We ran r²SCAN+rVV10 on monoclinic BiAuS2 in P21/m and found that its atomic volume is 28 Å^3/atom.
We ran PBE on triclinic KAl2S2I3 in P-1 (spin-restricted) and found that its atomic volume is 49 Å^3/atom.
We ran HSE06 on NaScO2 in Fd-3m and found that its atomic volume is 11 Å^3/atom. Experiment gives NaScO2 (R-3m) a volume of 11.77 Å³/atom (diffraction).
We ran r²SCAN+rVV10 on orthorhombic RbCo2TeO6 in Ama2 and found that its atomic volume is 15 Å^3/atom.
When cubic YNiAs in F-43m is calculated with r2SCAN, the atomic volume is 19 Å^3/atom.
We ran HSE06 on rhombohedral LiBi2OsO6 in R3 and found that its atomic volume is 13 Å^3/atom.
We ran HSE06 on monoclinic Yb3Lu4O9 in C2/m and found that its atomic volume is 14 Å^3/atom.
When monoclinic TlBiSeI2 in P21/m is calculated with rev-vdW-DF2, the atomic volume is 38 Å^3/atom.
When Ca2MnPtSi in Cmcm is calculated with r2SCAN, the atomic volume is 22 Å^3/atom.
When monoclinic NaTa2Se6 in C2/m is calculated with r2SCAN, the atomic volume is 25 Å^3/atom.
When AgBSe2 in I-42d is calculated with r2SCAN, the atomic volume is 19 Å^3/atom.
We ran vdW-DF3-opt2 on monoclinic HgSiTe3 in C2/m and found that its atomic volume is 33 Å^3/atom.
When Mn3IrC in Pm-3m is calculated with r2SCAN, the atomic volume is 12 Å^3/atom.
When tetragonal Sr2NiO2Cl2 in I4/mmm is calculated with r²SCAN+U, the atomic volume is 18 Å^3/atom.
When triclinic V3Tc2F15 in P1 is calculated with r²SCAN+U, the atomic volume is 15 Å^3/atom.
When alpha-lead tetrafluorostannate is calculated with r2SCAN, the atomic volume is 16 Å^3/atom.
When tetragonal CsAcNb2O7 in P4/mmm is calculated with HSE06, the atomic volume is 16 Å^3/atom.
When rhombohedral CeSmRh4In2 in R-3m is calculated with PBE, the atomic volume is 19 Å^3/atom.
We ran r²SCAN+rVV10 on tetragonal BiSb2O4Cl in P4/mmm and found that its atomic volume is 16 Å^3/atom.
When tetragonal MnTlAs in P4/nmm is calculated with PBE, the atomic volume is 24 Å^3/atom.
We ran r2SCAN on trigonal LaAl2Si2 in P-3m1 and found that its atomic volume is 22 Å^3/atom.
We ran r²SCAN+rVV10 on tetragonal hafnium silicon telluride in P4/nmm and found that its atomic volume is 22 Å^3/atom. In the lab, it shows a volume of 21.84 Å³/atom (diffraction).
When tetragonal CsBaCl3 in P4/nmm is calculated with r²SCAN+rVV10, the atomic volume is 33 Å^3/atom.
When rhombohedral CsNa2Cu3P2 in R-3m is calculated with HSEsol, the atomic volume is 22 Å^3/atom.
When Nb9Se in Cmcm is calculated with r²SCAN+rVV10, the atomic volume is 18 Å^3/atom.
We ran PBE on matteuccite (NaHSO4·H2O) and found that its atomic volume is 11 Å^3/atom. Measurements on it find a volume of 10.83 Å³/atom (diffraction).
When BaAl2Ge2 in I4/mmm is calculated with PBE, the atomic volume is 24 Å^3/atom. As measured, it has a volume of 23.56 Å³/atom (diffraction).
We ran r2SCAN on white tin (tin) (spin-restricted) and found that its atomic volume is 28 Å^3/atom. In the lab, Sn (I41/amd) shows a volume of 27.05 Å³/atom (diffraction).
When trigonal CsYCd2Se4 in P3m1 is calculated with r2SCAN, the atomic volume is 31 Å^3/atom.
When Na2Ni3O6(O2) in P-1 is calculated with r²SCAN+U, the atomic volume is 13 Å^3/atom.
We ran r²SCAN+rVV10 on LaAsTe in Pnma and found that its atomic volume is 29 Å^3/atom. Measurements on it find a volume of 28.05 Å³/atom (153 K, diffraction).
We ran PBE on orthorhombic Cs2FeAlO4 in Pmn21 and found that its atomic volume is 18 Å^3/atom.